Computed values

When NaYSeTe [R3m, No. 160] is calculated with PET-MAD-S 1.6 (machine-learned potential), the B$_{0}$ is 34 GPa. Experimentally, BeTe (F-43m) has a bulk modulus of 66.8 GPa (zinc blende (B3), powder, 300 K). We ran GGA-PBEsol on zinc-blende BeTe and found that its B$_{0}$ is 60 GPa. We ran MACE-MPA-0 (machine-learned potential) on In$_{2}$AlNAs$_{2}$ [P3m1, No. 156] and found that its B$_{0}$ is 72 GPa. We ran PET-OMat-S (machine-learned potential) on InB$_{5}$P$_{6}$ [Cm, No. 8] and found that its B$_{0}$ is 122 GPa. When GaP (zincblende, F-43m) is measured, the bulk modulus is 88.7 GPa. We ran PET-OMAD-S (machine-learned potential) on wurtzite GaP and found that its B$_{0}$ is 77 GPa. When B2 TiZn [Pm-3m, No. 221] is calculated with GGA-PBEsol (remark: doubtful), the B$_{0}$ is 134 GPa. We ran SevenNet-0 (machine-learned potential) on Pb$_{2}$Hg$_{2}$SeTe$_{3}$ [Pm, No. 6] and found that its B$_{0}$ is 30 GPa. When MnFeNi$_{4}$Pd$_{2}$ [P-4m2, No. 115] is calculated with PET-OMat-S (machine-learned potential), the B$_{0}$ is 162 GPa.